Calculated properties

[DFT (PBEsol)] tetragonal Sr₂TiSnO₆ in P4/mmm, pressure: 7.5 GPa: lattice constant a = 5.548 Å, c lattice constant = 3.939 Å, calculated density = 5.995 g/cm³, average distance from each atom to its closest neighbor = 2.102 Å, shortest O nearest-neighbour distance = 1.912 Å, maximum first-shell bond length around oxygen = 2.012 Å
[DFT (PBE)] hexagonal Rb₃Cl₂Br in P6̄m2, under uniaxial strain of +2.4% in the [0001] direction, other dimensions fixed: calculated minimum direct band gap = 4.107 eV
[PW91] hexagonal Sc₂Al in P6₃/mmc, fixed Sc₂In cell: calculated electronic band gap = 0.0 eV
[DFT (PBE)] tetragonal Zn₃P₂, (001)-plane biaxial strain: +0.8%: strain energy Es = 0.720 meV atom⁻¹, direction-averaged in-plane stress σip (positive for tension) = 0.882 GPa
[DFT (PBE)] cubic ordered MnHg₀.₅Cd₀.₅ in Fm3̄m, uniaxial [111] strain of -1.2%: total magnetic moment per atom = 0.0 μB/atom
[PBE+D3(BJ)] monoclinic Zn₆S₂Se₃Te in Cm, uniaxial [010] strain of -1.2% (remark: doubtful): hole effective mass mh* harmonically averaged over directions = 0.493 m₀
[PET-OMat-S+D3(BJ) (machine-learned potential)] trigonal In₃Ga₂AlSb₆ in P3m1: mean atomic volume = 32 Å³/atom
[DFT (PBEsol)] Zn2SSe in P3m1 (remark: without LO-TO splitting): top zone-centre optical mode = 330 1/cm
[DFT (PBEsol)] rhombohedral Na₂Mn₃VO₈ in R3̄m: mean density of states in a window of roughly ±0.4 eV centred on EF = 0.494 states/eV per atom, spin polarisation of the electronic states near the Fermi level = 7.28 %, largest atomic spin magnetic moment = 2.459 Bohr magnetons
[DFT (PBEsol)] orthorhombic LaNiGa₂ in Cmmm, pressure: 6 GPa: maximum first-shell bond length around lanthanum = 3.275 Å, volume change = -5.549 %
[DFT (PBE)] tetragonal TaO₂ in I4₁/a: mean atomic volume = 12 Å³/atom
[optB88-vdW] orthorhombic ordered Ge₀.₂₅Si₀.₇₅O₂ in Immm, +3% biaxial strain in (010), no Poisson relaxation: electron band mass = 0.36 m₀
[DFT (PBE)] Mg6Cu16Si7-type Zr₆Ni₁₆Ge₇: mean atomic volume = 14 Å³/atom
[PBE+D3(BJ)] hexagonal NbMo₃S₈ in P6̄m2: ΔHf = -1.0 eV atom⁻¹
[r²SCAN+rVV10] rhombohedral ScAl₃O₆ in R3̄, fixed GaAl₃O₆ cell: calculated minimum direct band gap = 6.303 eV
[DFT-LDA] trigonal ordered TiS₁.₅Se₀.₅ in P3̄m1: mean density of states in a window of roughly ±0.4 eV centred on EF = 0.274 states/eV per atom
[r2SCAN meta-GGA] tetragonal Ga₂NAs in P4̄m2: ΔHf = -0.2 eV atom⁻¹
[DFT (PBE)] Si3GeSn2 in P3m1: mean density of states in a window of roughly ±0.2 eV centred on EF = 0.250 states/eV per atom
[MACE-MPA-0 (machine-learned potential)] monoclinic HfZr₅N₆ in C2/m: GH = 128.3 GPa, Young's modulus E in the Hill approximation = 329.5 GPa
[PET-MAD-S 1.6 (machine-learned potential)] tetragonal BaNi₂PAs in I4mm, (001)-plane biaxial strain: -0.5%: mean atomic volume = 19 Å³/atom
[PBE+D3(BJ)] trigonal TaWSSe₃ in P3m1: ΔHf = -0.8 eV atom⁻¹
[DFT (PBEsol)] monoclinic Ag₂CO₃ in C2/m, fixed Na₂CO₃ cell (remark: without LO-TO splitting): top zone-centre optical mode = 1398 1/cm
[optB86b-vdW] hexagonal TiReS₄ in P6̄m2, pressure: 1 GPa: mean density of states in a window of roughly ±0.2 eV centred on EF = 0.728 states/eV per atom
[DFT (PBE)] rhombohedral ordered HfS₁.₇₅Se₀.₂₅ in R3m (remark: doubtful): mean atomic volume = 24 Å³/atom
[MACE-MPA-0 (machine-learned potential)] MgZnO2 in Pmn21, -3% uniaxial strain along [010]: mean atomic volume = 12 Å³/atom
[PET-MAD-S 1.6 (machine-learned potential)] orthorhombic VCoSi in Amm2, (001)-plane biaxial strain: -1.5%: mean atomic volume = 11 Å³/atom [observed: unstrained VCoSi (Pnma): volume = 12.23 Å³/atom (293 K, diffraction)]
[DFT (PBE)] rhombohedral LaBi₂FeO₆ in R3: mean atomic volume = 16 Å³/atom
[MEAM (force field)] CsCl-type CoAl, uniaxial [001] strain of +0.75%: strain energy Es = 0.410 meV atom⁻¹, axial stress under uniaxial loading (tensile positive) = 1.490 GPa
[SevenNet-0 (machine-learned potential)] orthorhombic Ta₂O₅ in Cmmm: mean atomic volume = 14 Å³/atom [observed: Ta2O5 (Pmmm): volume = 12.73 Å³/atom (diffraction)]
[r2SCAN meta-GGA] B1 RbBr: mean atomic volume = 42 Å³/atom [observed: volume = 40.65 Å³/atom (diffraction)]
[DFT (PBEsol)] orthorhombic Ta₃Si₄As₂ in C222: calculated density = 9.947 g/cm³, average distance from each atom to its closest neighbor = 2.568 Å, lattice constant a = 4.815 Å, b-axis lattice constant = 8.342 Å, c lattice constant = 6.692 Å, average distance from the Ta site to its 10 nearest neighbors = 2.723 Å
[AM05] La4BiSb in Cmcm (remark: doubtful: it includes the strain energy of another functional's geometry): ΔHf = -0.8 eV atom⁻¹